Simulation summary

Compound  Symmetry  Case  Method  Remark  Result  lab value
iron tantalum selenide FeTaSe$_{4}$  -  two-dimensional structure, uniaxially strained by +3.6% along a shortest lattice vector  PBE  -  cell length a 3.547 Å; cell length b 5.609 Å; average nearest-neighbour interatomic distance 2.459 Å; thickness t measured between outermost atomic centres 3.327 Å; minimum distance from Fe to its nearest neighbors 2.423 Å; longest Fe bond length in the first coordination shell 2.467 Å  -
monoclinic lead zirconium titanium oxide Pb$_{3}$ZrTi$_{2}$O$_{9}$  Pm, No. 6  -  SCAN  -  calculated E$_{g}$ (direct) 2.610 eV  -
CoNi4Si10  C2/m  -1% biaxial strain in the (001) plane  PBEsol  -  N(E) within ~0.4 eV of E$_{F}$ 0.219 states/eV per atom; elastic strain energy 1.796 meV/atom; avg. in-plane stress (+ = tension) -2.100 GPa  -
HfNi4Sn  F-43m  -  PET-OMat-S (machine-learned potential)  -  enthalpy of formation -0.39 eV per atom  -
tetragonal germanium dioxide  -  -  revTPSS  doubtful: it includes the strain energy of another functional's geometry  enthalpy of formation -1.74 eV per atom  formation enthalpy -580.1 kJ/mol (298.15 K)
cubic lutetium pyrosilicate  Fd$\bar{3}$m, No. 227  [110] axis strained uniaxially by +1%  HSE06@PBE  -  calculated bandgap 7.12 eV  unstrained Lu2Si2O7 (C2/m): optical gap 7.15 eV (10 K, exciton peak in synchrotron VUV luminescence excitation)
monoclinic Mn$_{2}$P$_{3}$O$_{10}$  P2$_{1}$/m, No. 11  -  PBE+U  -  cell length a 4.772 Å; cell length b 8.653 Å; length of lattice vector c 9.124 Å; angle between the a and c axes of the conventional cell 100.0 °  -
cubic intermetallic ScAg$_{2}$Mg  Fm$\bar{3}$m, No. 225  (110) biaxial strain, ε = -2.4%  PET-OMAD-S (machine-learned potential)  -  mean atomic volume 17.8 Å^3/atom  -
rhombohedral hafnium vanadium nitride Hf$_{3}$V$_{2}$N$_{5}$  R$\bar{3}$m, No. 166  (0001) biaxial strain, ε = +1%  PBEsol  -  cell length a 3.130 Å; length of lattice vector c 36.56 Å; ρ 11.36 g/cm3; average nearest-neighbour interatomic distance 2.160 Å; minimum distance from N to its nearest neighbors 2.119 Å; longest N bond length in the first coordination shell 2.254 Å  -
orthorhombic CsGeI$_{2}$Br  Pmmm, No. 47  (001) biaxial strain, ε = +2%  PBEsol  -  calculated E$_{g}$ (direct) 1.727 eV  -
wurtzite InN  P63mc  -  r2SCAN  doubtful: so small a gap may close between the k-points  calculated bandgap 0.02 eV  band gap 0.7 eV (wurtzite, 298 K, approximate)
tetragonal silver gold rhenium oxide AgAuRe$_{2}$O$_{8}$  I$\bar{4}$, No. 82  -  PW91  -  electron effective mass 0.81 m0  -
trigonal InGaAsCl  P3m1, No. 156  -  r2SCAN  -  calculated bandgap 0.00 eV  -
monoclinic Ge$_{5}$SnN$_{8}$  Pm, No. 6  +1% biaxial strain parallel to (100), zero out-of-plane strain  PET-OMat-S (machine-learned potential)  -  elastic strain energy 3.046 meV/atom; avg. in-plane stress (+ = tension) 3.559 GPa  -
rhombohedral lutetium indium gallium oxide Lu$_{2}$InGaO$_{6}$  R3, No. 146  -  PBE  -  mean atomic volume 12.9 Å^3/atom  -
rhombohedral indium gallium phosphide In$_{3}$Ga$_{2}$P$_{5}$  R3m, No. 160  [11$\bar{2}$0] axis strained uniaxially by +0.75%  GFN1-xTB (tight binding)  -  mean atomic volume 24.7 Å^3/atom  -